{"formula": "ulexite (NaCaB5O6(OH)6·5H2O)", "xc": "revTPSS, Reuss's bound, as under hydrostatic pressure", "bulk modulus B0 [GPa]": 29}
{"formula": "vaesite (nickel disulfide)", "xc": "MS2", "bulk modulus B0 [GPa]": 95, "experiment": "bulk modulus = 109 GPa (vaesite, linear P-V fit to 4 GPa, static compression)"}
{"formula": "Ni2SiO4", "sg": "Fd-3m", "xc": "optB88-vdW", "bulk modulus B0 [GPa]": 207, "experiment": "bulk modulus = 227 GPa (single crystal, single-crystal X-ray diffraction in a diamond cell)"}
{"formula": "CsCl-type ammonium chloride", "sg": "P-43m", "xc": "optB86b-vdW", "bulk modulus B0 [GPa]": 27, "experiment": "NH4Cl (solid, Pm-3m): bulk modulus = 18.2 GPa (single crystal, 300 K, from single-crystal elastic constants, cubic)"}